DFT results

Formula & Symmetry & Case & Method & Remark & Result & measured \\
\hline
Zn2Cd2S3Se & No. 156 & -3% biaxial strain in the (0001) plane & HSE06@PBE & - & calculated energy gap 1.5 eV & - \\
Sn2HfGeO8 & No. 35 & +3% uniaxial strain along [100] & r²SCAN & - & hole eff. mass (directional harmonic avg.) 1.607 m_0 & - \\
NbVO4 & No. 65 & +1% biaxial strain in the (001) plane & GGA-PBEsol & - & magnetic moment 0.3 μ_B/atom & - \\
HfZrPb2O6 & No. 225 & - & revPBE & - & mean atomic volume 15 Å3/atom & - \\
Cs2ClBr & No. 123 & +3.6% biaxial strain in the (001) plane & PBE+D3(BJ) & without LO-TO splitting & highest phonon wavenumber at q = 0 (without LO–TO splitting) 113 cm^-1 & - \\
fluorite-type VH2 & - & - & GGA-PBE & - & a-axis lattice constant 4.211 Å; ρ_calc 4.712 g/cm³; ⟨dNN⟩ 1.823 Å & a = 4.27 Å (γ, fcc), density 4.51 g/cm³ \\
TaBiO4 & No. 88 & - & PW91 & - & formation energy -2.3 eV per atom & - \\
NiAuSn8 & C222 & +2% biaxial strain in the (001) plane & LDA & - & maximum first-shell bond length around nickel 2.692 Å; strain along the (001) plane normal -1.452 % & - \\
tetragonal perovskite TiPbO3 & - & +1.2% biaxial strain in the (100) plane & GGA-PBE & - & ΔE vs. the undeformed cell 1.059 meV atom⁻¹; mean biaxial stress (tension positive) 1.249 GPa & - \\
WAl6O12 & No. 148 & - & GGA-PBEsol & - & low-frequency dielectric constant 20 & - \\
Mg2STe & No. 156 & +2% biaxial strain in the (11-20) plane & MACE-MPA-0+D3(BJ) (machine-learned potential) & - & lowest zone-centre optic mode frequency (negative when imaginary) 58.03 cm^-1 & - \\
Al3N2P & P3m1 & - & GGA-PBE & - & N(E) within ~0.4 eV of EF 0.073 states/eV per atom & - \\
wurtzite AlP & No. 186 & - & rev-vdW-DF2 & - & CBM effective mass 0.32 m_0 & - \\
WMnO3F2 & No. 63 & - & PBE+U & - & formation energy -2.5 eV per atom & - \\
ReTiGe & No. 189 & +1% uniaxial strain along [11-20] & r²SCAN & - & strain averaged over the two transverse directions -0.317 % & - \\
Ti2SnHfO8 & No. 3 & - & r²SCAN & - & formation energy -3.1 eV per atom & - \\
Sn2CTe6 & No. 21 & - & r²SCAN & - & mean atomic volume 44 Å3/atom & - \\
wurtzite AlN & P63mc & -2.4% biaxial strain in the (10-10) plane, other dimensions held & HSEsol & - & calculated minimum vertical band gap 5.701 eV & unstrained AlN (P63mc): band gap 6.3 eV (direct) \\
Ge3SiC2 & No. 156 & at 1 GPa & rVV10 & - & calculated energy gap 0.0 eV & - \\
HfZrCrN3 & No. 107 & - & GGA-PBE & - & calculated energy gap 0.0 eV & - \\
MnCsBO3 & No. 198 & - & PBE+U & - & mean atomic volume 17 Å3/atom & - \\
TiPtNi2Si4 & Pm & at 10 GPa & r²SCAN & - & N(E) within ~0.2 eV of EF 0.497 states/eV per atom & - \\
Sc5InN6 & Cmmm & -1% biaxial strain in the (001) plane & GGA-PBEsol & - & a-axis lattice constant 4.452 Å; cell length b 13.38 Å; unit cell dimension c 4.524 Å; ρ_calc 5.223 g/cm³; ⟨dNN⟩ 2.197 Å; shortest center-to-vertex distance in the Sc coordination polyhedron 2.151 Å & - \\
MoNbO4 & - & nanosheet, +3.6% biaxial strain in its plane & GGA-PBEsol & doubtful & N(E) within ~0.2 eV of EF 0.297 states/eV per atom & - \\
NiCo2FeB2 & No. 42 & -3% biaxial strain in the (100) plane & PET-OMat-S (machine-learned potential) & - & mean atomic volume 9 Å3/atom & - \\
PtRu4 & No. 164 & -3% biaxial strain in the (0001) plane & GGA-PBE & - & N(E) within ~0.2 eV of EF 0.872 states/eV per atom; ΔE vs. the undeformed cell 52.21 meV atom⁻¹; mean biaxial stress (tension positive) -21.55 GPa & - \\
PdBi & Fm-3m & - & GGA-PBEsol & - & mean atomic volume 22 Å3/atom & PdBi (P63/mmc): volume 22.04 Å³/atom (diffraction) \\
In2ClBr & - & nanosheet & GLLB-SC & - & hole eff. mass (directional harmonic avg.) 0.699 m_0 & - \\
MoWS4 & No. 187 & -1% uniaxial strain along [1-100] & PBE+D3(BJ) & - & calculated minimum vertical band gap 1.591 eV & unstrained MoWS4 (alloy, P63/mmc): smallest direct gap 1.92 eV (80 K, reflectance) \\
AlCuO2 & No. 122 & - & GGA-PBE & doubtful: it includes the strain energy of another functional's geometry & formation energy -1.9 eV per atom & - \\
GeSi3 & No. 115 & +1.5% biaxial strain in the (100) plane & Tersoff (force field) & - & ΔE vs. the undeformed cell 5.485 meV atom⁻¹; mean biaxial stress (tension positive) 2.775 GPa & - \\
hexagonal La2O3 & No. 164 & +3% biaxial strain in the (0001) plane, other dimensions held & GGA-PBE & - & CBM effective mass 1.40 m_0 & - \\